When Ba₂CuCrF₈ (Fmmm, #69) (biaxial ε∥ = -0.75%, (100) plane) is calculated with DFT (PBE), the lattice parameter a is 8.570 Å, the unit cell dimension b is 8.716 Å, the lattice constant c is 11.10 Å, the ρ_calc is 4.342 g/cm^3, the average nearest-neighbor distance ⟨dNN⟩ is 2.071 Å and the minimum distance from F to its nearest neighbors is 1.937 Å.
We ran DFT (PBE) on magnesium plumbide (Fm3̄m, #225) and found that its E_form is -0.03 eV/atom. In experiments on Mg2Pb (Fm-3m), the formation enthalpy is -12.6 kcal/mol.
When GdRu2B2 (Fddd) is calculated with PBE+U, the mean atomic volume is 14.6 A^3/atom.
We ran r²SCAN+rVV10 on Ru2Cl3Br3 (Amm2) (+1.6% biaxial strain in the (001) plane) and found that its average DOS within approximately ±0.2 eV of the Fermi level is 0.754 states/eV per atom.
When Li₂AgAuPd₂O₄ (Pmm2, #25) (biaxial ε∥ = -1%, (100) plane) is calculated with PET-OMat-S (machine-learned potential), the mean atomic volume is 12.7 A^3/atom.
We ran DFT (PBEsol) on AlW3 (Fm-3m) and found that its density of states at the Fermi level is 0.844 states/eV per atom and its Fermi-surface average of vF is 4.651 10⁵ m/s.
We ran AM05 on PZT 50/50 (P4/mmm, #123) and found that its mean atomic volume is 13.3 A^3/atom.
We ran DFT (PBEsol) on WCu (R3̄m, #166) and found that its mean atomic volume is 14.0 A^3/atom.
When TaWSe₄ (P6̄m2, #187) is calculated with DFT (PBE) (remark: doubtful: it includes the strain energy of another functional's geometry), the E_form is -0.67 eV/atom.
When lithium iodate (P6₃, #173) (biaxial ε∥ = -1%, (0001) plane) is calculated with MACE-MPA-0+D3(BJ) (machine-learned potential), the strain-induced change in total energy is 1.051 meV atom⁻¹ and the mean in-plane stress σ∥ (positive = tensile) is -1.322 GPa.
We ran SevenNet-l3i5 (machine-learned potential) on Ti₄Cr₂AlSn (R3̄m, #166) and found that its second-order elastic constant C44 is 19.68 GPa.
We ran SevenNet-0 (machine-learned potential) on HfZrCSe (R3m, #160) and found that its K0 is 145 GPa.
When SnSi₂Ge₃ (P3m1, #156) (ε = +1% along [0001], all other strain components zero) is calculated with GFN1-xTB (tight binding), the strain-induced change in total energy is 0.981 meV atom⁻¹ and the σ (uniaxial, tension positive) is 1.266 GPa.
When SrZrPt2Bi2 (R3m) is calculated with PET-MAD-S 1.6 (machine-learned potential), the Voigt–Reuss–Hill shear modulus is 31.16 GPa, the Young's modulus (Voigt–Reuss–Hill average) is 80.52 GPa, the second-order elastic constant C11 is 133.3 GPa, the second-order elastic constant C12 is 58.82 GPa, the second-order elastic constant C13 is 40.63 GPa and the second-order elastic constant C33 is 71.49 GPa.
We ran DFT (PBEsol) on CoPtSi₂ (P2₁, #4) (biaxial ε∥ = +0.75%, (010) plane) and found that its lattice parameter a is 4.593 Å, its unit cell dimension b is 4.602 Å, its lattice constant c is 4.760 Å, its ρ_calc is 10.24 g/cm^3, its average nearest-neighbor distance ⟨dNN⟩ is 2.363 Å and its minimum distance from Si to its nearest neighbors is 2.322 Å.
We ran MACE-MPA-0 (machine-learned potential) on H₂InTiO₄ (Pm, #6) (remark: without LO-TO splitting) and found that its highest-frequency Γ mode without LO–TO splitting is 2963 1/cm.
We ran rev-vdW-DF2 on MoSeTe (P6₃mc, #186) (biaxial ε∥ = +0.5%, (0001) plane) and found that its mean atomic volume is 23.1 A^3/atom.
When PdTi (Pm3̄m, #221) (with the lattice vectors of CoTi) is calculated with DFT (PBE), the average nearest-neighbor distance ⟨dNN⟩ is 2.585 Å and the average distance from the Pd site to its 8 nearest neighbors is 2.585 Å.
We ran DFT (PBEsol) on Ge3Si2C3 (Pm) (+2.4% biaxial strain in the (100) plane) and found that its lattice parameter a is 4.735 Å, its unit cell dimension b is 3.430 Å, its lattice constant c is 6.955 Å, its ρ_calc is 4.558 g/cm^3, its average nearest-neighbor distance ⟨dNN⟩ is 1.870 Å and its minimum distance from C to its nearest neighbors is 1.554 Å.
When orthorhombic cobalt monophosphide is calculated with PET-OMat-S (machine-learned potential), the mean atomic volume is 11.5 A^3/atom. As measured, it has a volume of 11.66 Å³/atom (diffraction).
We ran CHGNet 0.3.0 (machine-learned potential) on FeNi2O3 (P-3m1) and found that its lowest Γ-point phonon frequency excluding acoustic modes (imaginary reported as negative) is -49.28 1/cm.
We ran GFN1-xTB (tight binding) on Co₄GeSi₃ (R3, #146) (external pressure of 7.5 GPa) and found that its mean atomic volume is 11.2 A^3/atom.
We ran PET-OMat-S (machine-learned potential) on Cd₂SeTe (P4̄m2, #115) and found that its K0 is 40 GPa.
We ran PET-OMAD-S (machine-learned potential) on body-centered tetragonal indium (biaxial ε∥ = +1.5%, (001) plane) and found that its mean atomic volume is 25.6 A^3/atom. As measured, unstrained In (I4/mmm) has a volume of 26.02 Å³/atom (diffraction).